Calculated properties

ordered Hf$_{0.5}$Zr$_{0.5}$TiMoN$_3$ (Pm, #6), (001) in-plane biaxial strain of +2%; PET-OMAD-S (machine-learned potential); mean atomic volume: 10.5 Å³ per atom
CuAu-ordered GaP$_{0.5}$As$_{0.5}$, (001) in-plane biaxial strain of +0.8%; GFN1-xTB (tight binding); mean atomic volume: 23.3 Å³ per atom
ordered Sc$_{0.5}$Ga$_{0.5}$N (P$\bar{4}$m2, #115), +1.5% axial strain in the [100] direction; DFT-PBEsol; mean atomic volume: 12.9 Å³ per atom
PtGe$_2$Te$_3$ (Immm, #71); PET-OMat-S (machine-learned potential); mean atomic volume: 24.8 Å³ per atom
ordered Sn$_{0.5}$Ge$_{0.5}$ (P6$_3$mc, #186); GFN1-xTB (tight binding); mean atomic volume: 28.3 Å³ per atom
CSi2 (C2/m); CHGNet 0.3.0 (machine-learned potential); mean atomic volume: 13.3 Å³ per atom
W2Ta2GeSi7 (Pm); DFT-PBE; mean atomic volume: 14.4 Å³ per atom
delta-HAlO$_2$ (Pmn2$_1$, #31), at 10 gigapascals; DFT-PBE; mean atomic volume: 6.9 Å³ per atom; vs expt.: HAlO2 (Pmn21) at ambient pressure: volume 7.05 Å³/atom (diffraction)
ordered Sc$_{0.5}$Al$_{0.5}$N (R$\bar{3}$m, #166); SevenNet-0 (machine-learned potential); mean atomic volume: 10.0 Å³ per atom
ordered InGa$_{0.5}$Al$_{0.5}$S$_3$ (R3, #146); DFT-PBEsol; mean atomic volume: 19.7 Å³ per atom
orthorhombic silicon(IV) selenide, (001) in-plane biaxial strain of -1.5%; r2SCAN+D3(BJ); mean atomic volume: 27.2 Å³ per atom; vs expt.: unstrained SiSe2 (Ibam): volume 28.28 Å³/atom (diffraction)
ordered W$_{0.5}$Mo$_{0.5}$S$_{1.5}$Te$_{0.5}$ (P3m1, #156), (0001) in-plane biaxial strain of -1.5%; DFT (LDA); mean atomic volume: 18.1 Å³ per atom
europium dihydride (Pnma, #62), (001) in-plane biaxial strain of -1.5%; SevenNet-l3i5+D3(BJ) (machine-learned potential); mean atomic volume: 12.7 Å³ per atom; vs expt.: unstrained EuH2 (Pnma): volume 14.20 Å³/atom (diffraction)
NaTl$_2$CrF$_6$ (Fm$\bar{3}$m, #225); PBE+U; mean atomic volume: 16.0 Å³ per atom
TiMoN2 (P-3m1); revPBE; mean atomic volume: 10.0 Å³ per atom
RbPbIClBr (Pmmm, #47); PET-MAD-S 1.6 (machine-learned potential); mean atomic volume: 42.4 Å³ per atom